DFT results

crystal, symmetry, system, functional, remark, result, experimental value
Al1 Ba1 Ge1 Zn2, Fmm2, -, r²SCAN+SOC, -, volume 22.0 Å³/atom, -
C4 Ta3 Zr1, P-6m2, -, PBEsol, -, resistivity at 300 K 46.8 μΩ cm, -
Ba1 Ga2 S1 Se1 Te2, Ama2, -, PBEsol, -, electron effective mass 0.35 m_e, -
L12 FePt3, Pm-3m, -0.8% equibiaxial strain in (001), PET-OMat-S (machine-learned potential), not the ground state, volume 14.8 Å³/atom, unstrained FePt3 (Pm-3m): volume 14.42 Å³/atom (diffraction)
AgHg2InSe4, I-42m, -, r2SCAN, without LO-TO splitting, highest zone-center phonon 200 cm-1, -
Nb2 Pd3 Pt1 Ti6, I4mm, -, PET-OMAD-S (machine-learned potential), -, volume 15.7 Å³/atom, -
Au8OF6, R-3, -, r2SCAN, -, volume 15.6 Å³/atom, -
D022 TiAl3, -, -, HSE12s, without LO-TO splitting, highest zone-center phonon 364 cm-1, -
Ag2 Cu1 Sn1 Te4, I-42m, -, WC, -, density of states within about 0.2 eV of the Fermi level 0.480 states/eV per atom, -
Mo3 Ni2 Ta1, Fmm2, -, LDA, doubtful: it includes the strain energy of another functional's geometry, formation energy -0.03 eV/atom, -
O8 Si2 Ta1 Y1, I-4m2, -, LDA, -, electron effective mass 1.78 m_e, -
Pt1 Ru3, Pm-3m, -, MACE-MPA-0 (machine-learned potential), -, lowest optical phonon at the zone centre (negative if imaginary) 95.11 cm⁻¹, -